{"formula": "Tl2ScAlF8", "sg": "I4/mmm", "xc": "r²SCAN", "mass density [g/cm3]": 5.572, "mean nearest-neighbour (NN) spacing [Å]": 2.041, "unit-cell parameter a [Å]": 5.404, "cell length c [Å]": 12.91, "average distance d_avg from Al to the 6 nearest atoms [Å]": 1.799, "average distance d_avg from Sc to the 6 nearest atoms [Å]": 2.006}
{"formula": "Cd6SSe5", "sg": "Cm", "case": "neutral Cd vacancy (site 5 of 6), 24-atom cell", "xc": "r2SCAN+D3(BJ)", "remark": "doubtful: the moment doesn't fit the electron count, so bands are partly filled on this k-mesh", "total magnetic moment per cell [Bohr magnetons]": 1.16, "highest spin moment of any atom [Bohr magnetons]": 0.183}
{"formula": "rock-salt ScN", "sg": "Fm-3m", "case": "neutral O interstitial, 32-atom cell, N-rich", "xc": "GGA-PBE", "formation enthalpy [eV]": 1.3}
{"formula": "CoNiPd2Ge2Si2", "sg": "Pm", "xc": "SevenNet-0 (machine-learned potential)", "incompressibility [GPa]": 134}
{"formula": "Janus SnSSe", "sg": "P3m1", "case": "sheet, 3 layers", "xc": "optB88-vdW", "calculated electronic band gap [eV]": 0.6, "experiment": "SnSSe (alloy, P-3m1): band gap 1.59 eV (nanostructure, diffuse reflectance)"}
{"formula": "NiCo3B2", "sg": "Cmmm", "xc": "GGA-PBEsol", "unit-cell parameter a [Å]": 4.169, "lattice constant b [Å]": 6.964, "cell length c [Å]": 6.947}
{"formula": "3R-InSe", "case": "two-dimensional (2D) nanosheet, 1 monolayer", "xc": "SevenNet-l3i5 (machine-learned potential)", "remark": "doubtful: it includes the strain energy of another functional's geometry", "formation energy [eV per atom]": -0.5}
{"formula": "Ge3Si3N8", "sg": "C2", "xc": "GGA-PBEsol", "incompressibility [GPa]": 228}
{"formula": "Al3In3PAs5", "sg": "P3m1", "xc": "HSE06", "calculated largest spacing between adjacent energy levels near the Fermi level [eV]": 1.286, "calculated ε(lowest unoccupied) − ε(highest occupied) [eV]": 1.286}
{"formula": "Al2GaP2As", "sg": "Imm2", "xc": "GGA-PBEsol", "direction-averaged optical dielectric constant": 9.573, "isotropically averaged refractive index n(λ → ∞)": 3.094}
{"formula": "Zr2SnPtS8", "sg": "C2/m", "case": "sheet, 1 layer", "xc": "PBE+D3(BJ)", "remark": "doubtful", "directionally averaged hole effective mass (harmonic mean) [m_0]": 0.587}
{"formula": "NbYO4", "sg": "P21", "xc": "SevenNet-0 (machine-learned potential)", "Voigt–Reuss–Hill shear modulus [GPa]": 62.29, "aggregate Young's modulus Y (VRH) [GPa]": 163.0, "Poisson's ratio (Hill)": 0.308, "isotropic aggregate V_P [km/s]": 6.428, "polycrystalline transverse sound velocity [km/s]": 3.383, "θ_D from the mean sound velocity [K]": 485.3}
{"formula": "Pb7S2Te5", "sg": "C2/m", "case": "neutral S self-interstitial (S_i), 42-atom host supercell, chemical potentials taken from the elemental phases", "xc": "MACE-MPA-0 (machine-learned potential)", "formation enthalpy [eV]": 0.8}
{"formula": "SiSe2(110) surface", "sg": "I-42d", "case": "6.3 Å thick layer", "xc": "GGA-PBE", "calculated direct gap E_g,dir [eV]": 1.843}
{"formula": "Ca2SrPBi", "case": "(110) slab, thickness ≈ 9 Å, indices referred to the ordered cell", "xc": "GGA-PBE", "calculated electronic band gap [eV]": 0.2}
{"formula": "K2NaGaAs2", "sg": "C2/c", "case": "Hg substituting for Ga, 1 in 4", "xc": "LDA", "remark": "doubtful: it includes the strain energy of another functional's geometry", "substitutional energy [eV]": 1.2}
{"formula": "NiPd2PtSi4", "sg": "Pm", "xc": "GGA-PBE", "density of states N(E) averaged over approximately E_F ± 0.4 eV [states/eV per atom]": 0.267}
{"formula": "GaS", "sg": "R-3m", "case": "two-dimensional (2D) nanosheet, 3L", "xc": "PBE+D4", "ionization energy [eV]": 5.8, "experiment": "GaS (P63/mmc): ionisation energy 6.5 eV"}
{"formula": "AlGa4PAs4(010) surface", "sg": "Cm", "case": "4.0 Å thick layer", "xc": "GGA-PBEsol", "mean nearest-neighbour (NN) spacing [Å]": 2.359, "separation of the film's two opposite outermost atomic planes [Å]": 2.616, "min. internuclear distance [Å]": 2.289}
{"formula": "PdIrGe", "sg": "P4/nmm", "case": "Pd-site Au (Au_Pd), substituted fraction x = 1/8", "xc": "GGA-PBE", "unit-cell parameter a [Å]": 3.932, "cell length c [Å]": 6.289, "mean dopant–nearest-neighbour distance [Å]": 2.424, "volumetric strain based on volume per atom [%]": 1.150}
{"formula": "LaSO(110) surface", "sg": "Cmce", "case": "5.4 Å thick layer", "xc": "r²SCAN", "calculated electronic band gap [eV]": 2.5, "experiment": "bulk LaSO (Cmce): band gap 2.56 eV (powder, diffuse reflectance)"}
{"formula": "insoluble anhydrite (CaSO4)", "case": "(001)-oriented surface, 7.0 Å thick layer", "xc": "HSE06", "calculated direct gap E_g,dir [eV]": 7.748}
{"formula": "BiSbSTe2", "sg": "C2/m", "case": "two-dimensional (2D) nanosheet, 1 monolayer", "xc": "PET-OMat-S+D3(BJ) (machine-learned potential)", "energy of cleavage [J m⁻²]": 0.3}
{"formula": "W2Se3Te", "sg": "P21/m", "xc": "optB86b-vdW", "remark": "doubtful: it includes the strain energy of another functional's geometry", "formation energy [eV per atom]": -0.4}